formula & space group & case & functional & remark & computed band gap [eV] & experiment \\
\hline
A-type yttrium oxide (11$\bar{2}$0) surface & - & slab thickness = 5.5 Å & HSE06@PBE & - & 3.65 & bulk Y2O3 (Ia-3): band gap = 5.6 eV (approximate value) \\
Mg$_2$HgZnSe$_4$ & Cm & - & HSE06@PBE & - & 1.92 & - \\
InMnPCl & R3m & 2D slab, 2-layer stack & rev-vdW-DF2 & - & 0.00 & - \\
ScVAlAs (100) surface & Pmn2$_1$ & slab thickness = 7.5 Å & BLYP & - & 0.00 & - \\
zinc-blende gallium antimonide (110) surface & - & slab thickness = 6.5 Å & LAK & doubtful: so small a gap may close between the k-points & 0.09 & bulk GaSb (sphalerite, F-43m): band gap = 0.72 eV \\
Cd2SeS & Pmn21 & (100) surface, 8.6 Å film & HSE06@PBE & - & 2.32 & - \\
skippenite (Bi$_2$Se$_2$Te) & - & 2D slab, 2-layer stack & PBE0@PBE & - & 1.70 & bulk Bi2Se2Te (alloy, R-3m): band gap = 0.25 eV (ARPES at 10-80 K) \\
ScInGa$_2$O$_6$ & R3 & - & DFT (PBE) & - & 2.55 & - \\
ScGa$_2$Al$_3$N$_6$ & C2/m & - & DFT (r2SCAN) & - & 3.42 & - \\
Sn$_4$Se$_3$S$_5$ & Cm & 2D slab, layer number N = 1 & hybrid DFT (HSE06) & - & 1.72 & bulk SnS1.25Se0.75 (alloy, P-3m1): optical gap = 1.71 eV (300 K, piezoreflectance) \\
Ti$_2$CN (10$\bar{1}$0) surface & P$\bar{3}$m1 & slab thickness = 5.2 Å & AM05 & - & 0.00 & - \\
SnSSe & P3m1 & 2D slab, 2-layer stack & r²SCAN+D3(BJ) & - & 1.08 & SnSSe (alloy, P-3m1): band gap = 1.59 eV (nanostructure, diffuse reflectance) \\
BiSbTe$_3$ & R3m & - & hybrid DFT (HSE06) & - & 0.56 & - \\
MgCdZnO3 & P3m1 & (11-20) surface, 10.1 Å film & HSE06@PBE & - & 2.47 & - \\
Ga$_2$AlP$_3$ (100) surface & I$\bar{4}$m2 & slab thickness = 5.8 Å & HSE06@PBE & - & 1.08 & - \\
CdHgSeTe & R3m & - & hybrid DFT (HSE06) & - & 0.17 & - \\
B$_3$AlP$_2$As$_2$ & Cm & - & HSE06+D3(BJ) & - & 0.68 & - \\
rock-salt rubidium fluoride (001) surface & - & slab thickness = 5.7 Å & DFT (r2SCAN) & - & 5.57 & bulk RbF (rock salt, Fm-3m): band gap = 10.3 eV (mostly low-temperature values) \\
Al2PSb & R3m & (11-20) surface, 16.6 Å film & PBE+D3 & - & 0.49 & - \\
MnNiCl$_2$I$_2$ & Cm & - & DFT (LDA) & - & 0.00 & - \\
scheelite-type PbWO4 & I41/a & (001) surface, 6.0 Å film & PBE0@PBE & - & 5.49 & bulk PbWO4 (I41/a): band gap = 4.7 eV (thermoluminescence and photocurrent) \\
TaW$_2$ (001) surface & Fmmm & slab thickness = 20.4 Å & DFT (PBE) & - & 0.00 & - \\
Mg$_2$CdZn$_3$Se$_6$ & P31m & - & hybrid DFT (HSE06) & - & 2.68 & - \\
tellurium dioxide & - & (001) slab, ca. 9 Å thick, outermost tellurium exchanged for silicon & PW91 & - & 3.34 & - \\
Ba$_2$SnAs$_2$ & Cmc2$_1$ & - & WC & - & 0.00 & - \\
CdInGaO$_4$ & Imma & - & DFT (PBE) & - & 1.06 & - \\
TiSiC$_2$ & P$\bar{4}$m2 & - & PBE0 & - & 2.34 & - \\
Al4GeO8 & C2/m & (001) surface, 22.7 Å film & LAK & - & 2.99 & - \\
MoSeTe & Pnma & 2D slab, 2-layer stack & PBE+D3(BJ) & - & 0.00 & - \\
LiMnAs & P4/nmm & (100) surface, 3.8 Å film & DFT (PBEsol) & not the ground state & 0.00 & - \\
CoCu$_2$ (001) surface & I4/mmm & slab thickness = 16.5 Å & DFT (LDA) & - & 0.00 & - \\
Ag$_4$LiZn$_3$ & Im$\bar{3}$m & - & DFT (r2SCAN) & - & 0.00 & - \\